Simulation summary

Within HSE06, lanthanum cobaltite (space group C2/c) is found to have an atomic volume of 11 A^3/atom. Measurements on it find a volume of 11.11 Å³/atom (diffraction).

TaVGe2 (space group P21) (no spin) was studied in r2SCAN, where its atomic volume equals 16 A^3/atom.

Within r2SCAN+rVV10, YRhGaSb3 (space group P4/nmm) is found to have an atomic volume of 24 A^3/atom.

ScAsS (space group Pnma) was studied in r2SCAN, where its atomic volume equals 18 A^3/atom.

Zn4As2Se (space group P4_2/nmc) was studied in r2SCAN+rVV10, where its atomic volume equals 21 A^3/atom.

ZrV2O5 (space group C2/c) was studied in r2SCAN+U, where its atomic volume equals 11 A^3/atom.

AsF (space group Cmce) was studied in r2SCAN+rVV10, where its atomic volume equals 17 A^3/atom.

Ba2SrFeN3 (space group P61) was studied in r2SCAN, where its atomic volume equals 21 A^3/atom.

Within r2SCAN, ScRu3Au (space group Pbcm) is found to have an atomic volume of 16 A^3/atom.

Within LAK, NaMgP (space group P4/nmm) is found to have an atomic volume of 21 A^3/atom.

Mn2Au2Te (space group I-4m2) was studied in r2SCAN+rVV10, where its atomic volume equals 22 A^3/atom.

Within r2SCAN, TiRuO4 (space group P2_1/c) is found to have an atomic volume of 11 A^3/atom.